First-principles data

## molybdenum rhenium telluride MoReTe4 (P-6m2, no. 187)
DFT-PBEsol results
net spin moment: 0.07 μB/atom

## VNb2TaO8 (Pm), +4.5% shear strain between [010] and [100]
DFT-PBEsol results
net spin moment: 0.21 μB/atom

## hafnium zirconium vanadium telluride HfZr2VTe8 (P3m1, no. 156)
DFT-PBE results
net spin moment: 0.11 μB/atom

## niobium chromium molybdenum nitride NbCrMo4N6 (P3m1, no. 156)
DFT-PBE results
remark: doubtful
net spin moment: 0.11 μB/atom

## hexagonal MnPtGa, ferromagnetic order
DFT (r2SCAN) results
net spin moment: 1.35 μB/atom
observed: MnPtGa (Ni2In type, P63/mmc): saturation moment per atom 0.8767 μB (powder, 4 K, VSM magnetometry)

## lanthanum cobalt silicide La3Co4Si4 (Immm, no. 71)
DFT-PBE results
net spin moment: 0.04 μB/atom

## SrNi2Ge2O7 (Cmcm)
DFT (r2SCAN) results
net spin moment: 0.00 μB/atom

## PtCoCuAl (P4mm)
DFT (r2SCAN) results
net spin moment: 0.35 μB/atom